With r²SCAN+D3(BJ), we obtain for ZrSnS4 in Cm, monoclinic an atomic volume of 23.1 Å³ per atom.
Calculations on CeTeF in P4/nmm, tetragonal with PBEsol yield an atomic volume of 21.7 Å³ per atom.
With HSE06, we obtain for Na2ZnPH in P2_1/m, monoclinic an atomic volume of 17.2 Å³ per atom.
Experiment gives Ta2O5 (Pmmm) a volume of 12.73 Å³/atom (diffraction). With PET-OMat-S (machine-learned potential), we obtain for Ta2O5 (tantala) in C2/m, monoclinic an atomic volume of 18.6 Å³ per atom.
With PET-MAD-S 1.6 (machine-learned potential), we obtain for Sr2BiI in R-3m an atomic volume of 41.2 Å³ per atom.
Calculations on Gd2YZn6Al6 in Fmmm, orthorhombic with MACE-MPA-0 (machine-learned potential) yield an atomic volume of 18.8 Å³ per atom.
Calculations on Si5CGe4 in I-4, tetragonal with PET-MAD-S 1.6 (machine-learned potential) yield an atomic volume of 18.5 Å³ per atom.
Calculations on Ni5Hg in Cmmm, orthorhombic with PBEsol yield an atomic volume of 11.8 Å³ per atom.
Calculations on Zr3CoNi2Al3 in P-62m, hexagonal with vdW-DF3-opt2 yield an atomic volume of 15.7 Å³ per atom.
With PBEsol, we obtain for Sr2ZnSb2 in Cmc2_1, orthorhombic an atomic volume of 31.2 Å³ per atom.
With PBEsol, we obtain for Mn3Co in P6_3/mmc, hexagonal an atomic volume of 10.1 Å³ per atom.
With mBEEF, we obtain for chalcopyrite ZnGeSb2 an atomic volume of 28.5 Å³ per atom.
With r²SCAN, we obtain for Zr6Al2GaN3 in C2/m, monoclinic an atomic volume of 16.3 Å³ per atom.
With MACE-MPA-0 (machine-learned potential), we obtain for MnFe2Ga in Fm-3m (remark: not the ground state) an atomic volume of 11.9 Å³ per atom.
With PET-OMat-S (machine-learned potential), we obtain for Fe4Co5Al3 in Imm2, orthorhombic an atomic volume of 11.5 Å³ per atom.
Calculations on ordered Mg2.5Zn0.5Cu2 in P4/mmm, tetragonal with MACE-MPA-0 (machine-learned potential) yield an atomic volume of 16.0 Å³ per atom.
Calculations on Nb4BC7 in P-6m2, hexagonal with PET-OMAD-S (machine-learned potential) (remark: doubtful: it relaxed to a cell whose proportions differ from the given one's by over 8%) yield an atomic volume of 8.8 Å³ per atom.
Calculations on Ni3Fe2Cu3 in Cmmm, orthorhombic with PET-OMat-S (machine-learned potential) yield an atomic volume of 11.5 Å³ per atom.
Calculations on MnCoCuNi in Pmmm, orthorhombic with BEEF-vdW (remark: doubtful) yield an atomic volume of 11.9 Å³ per atom.
With r²SCAN, we obtain for ordered GaSb0.5As0.5 in Cmmm, orthorhombic (remark: doubtful: two programs disagree under PBEsol) an atomic volume of 27.1 Å³ per atom.
With PET-OMat-S (machine-learned potential), we obtain for CaPd2In7 in I4/mmm, tetragonal an atomic volume of 23.9 Å³ per atom.
With PBEsol, we obtain for ordered CdSe0.5S0.5 in Cmmm, orthorhombic an atomic volume of 27.9 Å³ per atom.
With PBEsol, we obtain for CdGeAs2 in P-4m2 an atomic volume of 25.2 Å³ per atom.
Calculations on Ag2ZnSi2 in C2/m, monoclinic with PET-OMAD-S (machine-learned potential) yield an atomic volume of 17.4 Å³ per atom.